formula	space group	measured	functional	atomic volume [Å3/atom]
AlTa2HfC4	P-1, triclinic	-	PBEsol	11.0
C4H9NO3	P2_12_12_1, orthorhombic	volume 8.27 Å³/atom (100 K, diffraction)	HSE06+D3	7.7
NaBrF2	R-3m, rhombohedral	-	HSE06	18.5
AgPSe2	R-3m, rhombohedral	-	r2SCAN	20.1